compound	symmetry	case	method	remark	result	observed
PdNi<sub>3</sub>B<sub>2</sub>	Fmm2	(110) face, spin-unpolarized	DFT-r2SCAN	-	workfunction 4.80 eV	-
A15 Nb<sub>3</sub>Sb	-	-	MS2	-	average volume per atom 18.2 Å³ per atom	volume 18.24 Å³/atom (diffraction)
LaGeSe<sub>3</sub>	P2<sub>1</sub>/c	-	r²SCAN+D4	-	crystal density 5.91 g/cm^3; energy above the convex hull of competing phases 67 meV per atom	-
NaLa(CN<sub>2</sub>)<sub>2</sub>	I422	(001) surface plane	DFT-r2SCAN	-	γ<sub>surf</sub> 0.71 J/m^2	-
β-Ta<sub>2</sub>N	-	(20-21) face	DFT-r2SCAN	-	γ<sub>surf</sub> 2.95 J/m^2	-
GaNiLa	Pnma	-	DFT-PBEsol	-	average volume per atom 18.9 Å³ per atom	GaNiLa (P21/c): volume 20.64 Å³/atom (diffraction)
WO2F2	R3c	(11-20) surface	r²SCAN+rVV10	-	γ<sub>surf</sub> 0.47 J/m^2	-
DyLaO<sub>3</sub>	Pnma	-	r²SCAN+rVV10	-	ΔE<sub>f</sub> -3.84 eV atom⁻¹	-
scheelite-type Mo<sub>2</sub>BiNaO<sub>8</sub>	I-4	-	r²SCAN+rVV10	no self-trapped carrier was found	self-trapped hole (STH) binding energy 0.00 eV	-
ThPt<sub>2</sub>O<sub>6</sub>	P-31m	(0001) face	DFT-r2SCAN	may be polar	γ<sub>surf</sub> 3.19 J/m^2	-
Cd<sub>3</sub>GeTe<sub>4</sub>	P-43m	-	DFT-r2SCAN	-	average volume per atom 36.1 Å³ per atom	-
HfMgO<sub>3</sub>	R3c	-	PBE0	-	calculated minimum vertical gap between the valence and conduction bands 7.66 eV; calculated band gap in the presence of spin-orbit coupling 7.62 eV; crystal density 7.32 g/cm^3; energy above the convex hull of competing phases 30 meV per atom	-
SnAgBaLiS<sub>4</sub>	I-4	-	r²SCAN+rVV10	-	incompressibility 45 GPa	-
W<sub>2</sub>TiO<sub>6</sub>	Pbcn	-	DFT-r2SCAN	-	average volume per atom 10.7 Å³ per atom	-
Tl2Si2O7	C2/m	(110) surface	r²SCAN+rVV10	-	semilocal ionization energy 7.24 eV; electron affinity χ from a semilocal functional 5.60 eV	-
IrKS<sub>2</sub>	P-3m1	(0001) face	DFT-r2SCAN	-	γ<sub>surf</sub> 0.64 J/m^2	-
Li<sub>4</sub>SiO<sub>4</sub>	Cmcm	-	DFT-r2SCAN	-	average volume per atom 8.9 Å³ per atom	-
tetragonal LiTb<sub>4</sub>Ni	No. 124	(100) slab, alternative termination	DFT-r2SCAN	-	γ<sub>surf</sub> 0.68 J/m^2	-
Cr<sub>2</sub>NiO<sub>4</sub>	R-3m	-	r²SCAN+U	-	incompressibility 195 GPa	Cr2NiO4 (I41/amd): bulk modulus 183 GPa (powder, 300 K, synchrotron XRD in helium-loaded diamond-anvil cell)
B<sub>3</sub>AsO<sub>6</sub>	Pa-3	-	DFT-r2SCAN	with most of the surface rearranged	dominant facet family's share of the equilibrium crystal shape (ECS) area 100 %; Wulff shape flatness 1; elongation ratio of the Wulff shape 1; Wulff shape sphericity Ψ 0.90	-
Ta3Co16	P63/m	-	DFT-r2SCAN	-	average volume per atom 11.7 Å³ per atom	-
PdHg<sub>2</sub>Ag<sub>2</sub>F<sub>18</sub>	P-3	(0001) face	HSE06, as a correction to r²SCAN+rVV10	-	ionisation potential at the HSE06 level 11.52 eV; E<sub>vac</sub> − E<sub>C</sub> (HSE06) 8.75 eV	-
W<sub>4</sub>Al<sub>3</sub>N<sub>8</sub>	P6<sub>3</sub>/mmc	-	DFT-r2SCAN	-	incompressibility 306 GPa	-
Mn<sub>5</sub>O<sub>8</sub>	C2/m	-	r²SCAN+U	-	incompressibility 157 GPa	-
alpha-MnO<sub>2</sub>	-	-	r²SCAN+U	-	average volume per atom 11.3 Å³ per atom	volume 11.43 Å³/atom (diffraction)
RuCu<sub>2</sub>Cl<sub>5</sub>	Cm	-	revTPSS	the magnetic order is undecided	total magnetic moment per atom 0.12 μB/atom	-
Ti<sub>12</sub>GeW<sub>2</sub>O<sub>32</sub>	C2	-	r²SCAN+rVV10	-	total magnetic moment per atom 0.00 μB/atom	-
Y4Hg3F18	I-43m	-	DFT-HSE06	-	calculated minimum vertical gap between the valence and conduction bands 5.01 eV	-
ThSr<sub>2</sub>As<sub>2</sub>Se	P-3m1	-	DFT-r2SCAN	-	total magnetic moment per atom 0.00 μB/atom	-
Bi<sub>10</sub>Se<sub>3</sub>	R-3m	-	r²SCAN+rVV10	-	incompressibility 37 GPa	-
Cu<sub>2</sub>Te<sub>3</sub>	C2/m	(113) face	rev-vdW-DF2	-	workfunction 4.97 eV	-
Hf<sub>4</sub>CsO<sub>7</sub>N	Cm	-	DFT-r2SCAN	-	average volume per atom 14.7 Å³ per atom	-